Sc4O3SeS2 (C2) / PBE / volume: 16.5 Å3/atom
zinc-blende ZnS (F-43m) / PET-OMat-S (machine-learned potential) / volume: 20.2 Å3/atom; vs expt.: volume 19.78 Å³/atom (diffraction)